KBaP (P6$_3$/mmc, hexagonal) by r2SCAN+rVV10 -> volume 30.9 Å³/atom
NaZnAl3As4 (P63mc) by DFT (r2SCAN) -> calculated density 4.00 g/cc, formation energy ΔE$_{cp}$ relative to the most competing phases 111 meV atom⁻¹, cohesion energy 3.25 eV atom⁻¹
Cr$_5$B$_3$ (I4/mcm, tetragonal), compare: mixture by DFT-PBEsol -> PBEsol equilibrium volume 8.92 Å³/atom, PBEsol formation energy -0.468 eV atom⁻¹; vs experiment: volume 9.91 Å³/atom (diffraction), formation enthalpy -248.9 kJ/mol (tetragonal, 298 K)
pyrochlore Lu$_2$Ge$_2$O$_7$ (Fd$\bar{3}$m, cubic) by DFT (r2SCAN) -> conduction-band density of states effective mass 0.33 m₀, electron effective mass in the lightest direction 0.34 m₀, electron effective mass in the heaviest direction 0.34 m₀, vertical energy gap from the conduction band edge to the next band up 1.63 eV, density of states effective mass of holes m$_{dh}$ 9.32 m₀, minimum eigenvalue of the hole effective-mass tensor 2.24 m₀
1111-type CaFeAsH by hybrid DFT (HSE06) -> calculated electronic band gap 0.79 eV
Mg$_2$ZnBN$_3$ (Pmmm, orthorhombic) by r2SCAN+rVV10 with independent particles and HSE06's gap, where absorption reaches 1 per μm (remark: by direct transitions alone, 1.40 eV above the indirect gap) -> photon energy at which the absorption coefficient reaches 1 μm⁻¹ 3.67 eV
Li$_2$Al$_3$Sn (P4/mmm, tetragonal) by DFT (r2SCAN) -> electrical resistivity at 300 K 9.3 μΩ cm
SrCu (Cmcm, orthorhombic) by DFT-PBEsol -> volume 27.0 Å³/atom
ZnNi(CN)$_4$ (I$\bar{4}$m2, tetragonal) by hybrid DFT (HSE06) -> calculated electronic band gap 4.31 eV
CaP$_2$O$_6$ (P4$_3$2$_1$2, tetragonal), nonmagnetic calculation by DFT (r2SCAN) -> calculated electronic band gap 6.40 eV
AcGaO (Cmcm, orthorhombic) by DFT (r2SCAN) -> volume 23.6 Å³/atom
Sm$_2$CoAlO$_6$ (R$\bar{3}$, rhombohedral) by r2SCAN+U, at 300 K with vibrations -> atomic volume at 300 K with phonon contributions (r2SCAN+U) 10.54 Å³/atom
MnFe$_2$B$_4$ (Immm, orthorhombic) by r2SCAN, from the Fermi surface -> average unscreened plasma frequency 2.68 eV
Ca$_2$MgIn$_3$ (P4/mmm, tetragonal) by r2SCAN, for the best-conducting or the mean polarisation -> lowest plasmon excitation energy (polarization-averaged or polarized along the best-conducting direction) 11.45 eV
Bi$_2$Se$_3$ (C2/m, monoclinic) by r2SCAN+rVV10 -> volume 30.4 Å³/atom; vs experiment: Bi2Se3 (R-3m): volume 28.38 Å³/atom (diffraction)
GaAl7 (P4/mmm) by PBEsol, fully quasi-harmonic -> mean linear thermal expansion coefficient at 300 K (full QHA, PBEsol) 26.1 ×10⁻⁶ K⁻¹